HSE06 gives hexagonal LiZnN (P63mc, hexagonal) a computed least direct gap of 1.34 eV. Experiment gives LiZnN (F-43m) a band gap of 1.98 eV (photoacoustic spectroscopy).
r2SCAN+rVV10 gives triclinic Tl2Ba3I8 (P1, triclinic) a largest Brillouin figure n⁷p²/ρv of 928.4 10⁻⁹ m² s/kg, a change of the mean refractive index with pressure of 51.15 10⁻³ per GPa, a largest stress-optic coefficient of 26.06 per TPa and a largest acousto-optic figure of merit for longitudinal sound of 101 10⁻¹⁵ s³/kg.
r2SCAN predicts that orthorhombic Sc2GeSi2 (Pmmn, orthorhombic) has a mean absorption of a small sphere in water from 700 to 1350 nm of 5.8 μm² per μm³ and a mean absorption of a small sphere in water from 400 to 700 nm of 14.5 μm² per μm³.
r2SCAN predicts that hexagonal BiNbS2 (P-6m2, hexagonal) has a share of sunlight that a flat surface absorbs of 47 %, a plasmonic quality −ε1/ε2 at 633 nm of 0.04, a reflectance at 633 nm of 45 % and a transmittance of daylight through a film 10 nm thick of 40 %.
r2SCAN+rVV10 gives sinhalite (MgAlBO4) a density of 3.48 g/cm³, an energy above competing phases of -16 meV/atom and a cohesive energy of 6.40 eV/atom. As measured, it has a density of 3.48 g/cm³ (sinhalite, single crystal).
r2SCAN predicts that spinel ZnRh2O4 has a lattice thermal conductivity in its best direction at 300 K by the Boltzmann equation in r2SCAN of 52.76 W/(m K), a free path beyond which half of the heat is carried at 300 K by the Boltzmann equation in r2SCAN of 180.8 nm, a mean lattice thermal conductivity with one isotope of each element at 300 K by the Boltzmann equation in r2SCAN of 55.01 W/(m K), a share of the heat-carrying phonons' scattering that is by four-phonon collisions at 300 K by the Boltzmann equation in r2SCAN of 6 % and a rise in the lattice thermal conductivity in r2SCAN at 300 K with one isotope of each element of 4.3 %.
r2SCAN gives cubic BaSrPt (F-43m, cubic) a net magnetic moment of 0.00 μB/atom.
r2SCAN predicts that cubic LiIr2Si (Fm-3m, cubic) has a formation energy of -0.74 eV/atom.
PBEsol, harmonic predicts that ScAuGe (P-6m2) (element: Au) has a root-mean-square displacement of Au along one axis at 298 K by PBEsol of 0.082 Å.
r2SCAN+rVV10 predicts that tetragonal ZnSO4 (I-4, tetragonal) has a density of 3.16 g/cm³ and a cohesive energy of 4.27 eV/atom. Measurements on ZnSO4 (Pnma) find a density of 3.8 g/cm³ and a cohesive energy of 2389 kJ/mol (atomisation enthalpy at 298 K).
r2SCAN gives rhombohedral La2CeO5 (R-3m, rhombohedral) a volume of 15.3 Å³/atom.
r2SCAN+rVV10 predicts that Ba2AcAu3Si3 (P63/mmc) has a formation energy of -0.74 eV/atom.
DD-r2SCANH with spin-orbit coupling predicts that triclinic Zr2Te4O11Br2 (P-1, triclinic) has a computed band gap of 4.27 eV.
r2SCAN predicts that zavaritskite (BiOF) has a formation energy of -1.94 eV/atom.
r2SCAN gives KBH4 (P63mc) (remark: without LO-TO splitting) a highest zone-center phonon frequency of 2409 cm-1. As measured, KBH4 (Fm-3m) has a highest zone-centre phonon of 2312 cm⁻¹ (powder, 295 K, Raman).
PBEsol predicts that orthorhombic BeB2 (Cmcm, orthorhombic) has a rise of pressure for each kelvin at fixed volume and 300 K by PBEsol of 2.49 MPa/K.
r2SCAN predicts that CoNi3P12 (R-3) has a formation energy of -0.37 eV/atom.
HSE06 gives hexagonal WO3 (P6mm, hexagonal) a computed band gap of 3.73 eV. Measurements on WO3 (P21/c) find a band gap of 2.7 eV (n-type).
r2SCAN gives tetragonal CoNiBe3 (P4/mmm, tetragonal) a volume of 8.4 Å³/atom.
r2SCAN+rVV10 gives rhombohedral PbHfS3 (R3c, rhombohedral) a static dielectric constant of 47.1.
r2SCAN predicts that rhombohedral LiLuO2 (R-3m, rhombohedral) has a formation energy of -3.09 eV/atom.
HSE06 predicts that LiBiNb2O7 (Aem2) has a computed least direct gap of 3.97 eV, a computed band gap with spin-orbit coupling of 3.76 eV, a density of 5.62 g/cm³ and an energy above competing phases of 24 meV/atom.
r2SCAN+rVV10, for the best-conducting or the mean polarisation gives tetragonal TaNbS (P4/nmm, tetragonal) an energy of the lowest plasmon for the best-conducting or the mean polarisation of 22.35 eV.
r2SCAN+rVV10 predicts that BiC2O3 (C2/m) has a lowest optical vibration at Γ of 51 cm⁻¹ and a highest vibration at Γ, with the longitudinal shift of 1812 cm⁻¹.
r2SCAN predicts that CsAu(IO3)4 (C2) has a density of 5.40 g/cm³, an energy above competing phases of 5 meV/atom and a cohesive energy of 2.86 eV/atom.
r2SCAN gives monoclinic Ca2Ti3O8 (P2/m, monoclinic) (remark: without LO-TO splitting) a highest zone-center phonon frequency of 675 cm-1.
HSE06 predicts that orthorhombic BiNbO4 (Cmc21, orthorhombic) has a computed band gap of 3.74 eV. Experiment gives BiNbO4 (phase not stated) a band gap of 2.6 eV.
r2SCAN predicts that orthorhombic Sr2PbO2(SO4) (Cmc21, orthorhombic) has a formation energy of -2.25 eV/atom.
HSE06 predicts that tetragonal Li2CdSnTe4 (I-42m, tetragonal) has a volume of 33.1 Å³/atom.
r2SCAN+rVV10 gives CsAs (P212121) a computed Kane energy of the transition across the least direct gap of 0.00 eV and a computed height of the onset of absorption above the band gap of 0.23 eV.
r2SCAN gives cubic NaMg2Au (Fm-3m, cubic) a net magnetic moment of 0.00 μB/atom.
HSE06 gives monoclinic Ti3Se2S4 (C2/m, monoclinic) a computed band gap of 0.46 eV.